* Ge4SSeTe2 (Pm), 2D form, thickness 1 layer: rev-vdW-DF2 nearest-neighbor distance averaged over all atoms 2.579 angstrom, thickness between the outermost atoms 8.406 angstrom, unit cell dimension a 4.030 angstrom, b-axis length 4.420 angstrom
* NaLiCl2 (R-3m), (11-20) surface, 9.4 Å film: GGA-PBEsol computed bandgap 4.66 eV
* TaNiSi (F-43m), (110) surface, 7.9 Å film: GGA-PBE WF 4.81 eV
* Ti3AlN4 (P3m1), (11-20) surface, 6.4 Å film: GGA-PBEsol density of electronic states g(E) within roughly 0.2 eV on either side of the Fermi level 0.420 states/eV per atom
* ZrHf2CN (R3m): SevenNet-0 (machine-learned potential) formation energy -1.14 eV/atom
* ZrSiO4 (Imm2), under -1.5% of biaxial strain in the (110) plane (on the ordered crystal's own axes): LDA computed largest eigenvalue gap in the neighborhood of the Fermi level 4.859 eV, computed E_LUMO − E_HOMO 4.859 eV; vs experiment: unstrained ZrSiO4 (I41/amd): band gap 7.1 eV (estimate from synchrotron-excited luminescence spectra)
* Ti2HfN3 (P-3m1): MACE-MPA-0 (machine-learned potential) (remark: without LO-TO splitting) highest-frequency Γ mode without LO–TO splitting 510 cm^-1
* MgCdZn3O5 (Cm): GGA-PBEsol average electron effective mass 0.14 m_e
* Pt8Co5Fe3 (Amm2): GGA-PBEsol formation energy -0.12 eV/atom
* AlCd2AgTe4 (Pmm2), Bi-for-Te substitution (Bi_Te) (next to 1 Ag, 1 Al and 2 Cd), 1 in every 16 substituted: GGA-PBEsol (remark: doubtful) density of electronic states g(E) within roughly 0.4 eV on either side of the Fermi level 0.130 states/eV per atom
* WTaN2 (Cm), (010) surface plane, thickness t = 7.6 Å: r²SCAN density of electronic states g(E) within roughly 0.2 eV on either side of the Fermi level 0.287 states/eV per atom
* HfSeTe (P3m1), 2D form, 2-layer: r²SCAN+D3(BJ) energy of cleavage 0.35 J/m²
* TaSiC2 (P63mc), (11-20) surface plane, thickness t = 6.4 Å: GGA-PBE density of electronic states g(E) within roughly 0.2 eV on either side of the Fermi level 0.248 states/eV per atom
* ordered Sc0.8In0.2N (C2/m), (100) surface plane, thickness t = 9.2 Å: GGA-PBEsol nearest-neighbor distance averaged over all atoms 2.074 angstrom, distance between the top and bottom atomic planes of the slab 7.913 angstrom, minimum nearest-neighbour distance 2.000 angstrom
* Ga3Al3PSb5 (P3m1), Sn substituting for Al (site 2 of 3), 1 in 9: MACE-MPA-0 (machine-learned potential) substitution energy 0.66 eV
* SnGeSb2Te5 (Cm), (010) surface plane, thickness t = 6.2 Å: GGA-PBE EA 3.74 eV
* BaCu3Ga4 (P4/mmm), neutral Cu vacancy (5-fold site), 32-atom cell: GGA-PBE density of electronic states g(E) within roughly 0.4 eV on either side of the Fermi level 0.434 states/eV per atom
* Cd3F2Br4 (I4/mmm): r²SCAN (remark: doubtful: it includes the strain energy of another functional's geometry) formation energy -1.44 eV/atom
* SnPtLu (P-62m): LAK (remark: doubtful: it includes the strain energy of another functional's geometry) formation energy -1.05 eV/atom
* Lu3YO6 (R3): mBJ computed bandgap 6.90 eV
* nickel subsulfide (Ni3S2), (10-11)-oriented slab, thickness ≈ 12 Å, Ga substituted for the outermost Ni: GGA-PBE WF 4.14 eV
* LaYAl2O6 (R32): GGA-PBE formation energy -3.24 eV/atom
* GeTiO4 (P-421m), Sc-for-Ti substitution (Sc_Ti), 1 in every 4 substituted: PET-OMat-S (machine-learned potential) substitution energy 1.17 eV
* TiZrN2I2 (Pmm2), Se-for-I substitution (Se_I) (3-fold site), 1 in every 8 substituted: rVV10 (remark: doubtful: it includes the strain energy of another functional's geometry) substitution energy 1.59 eV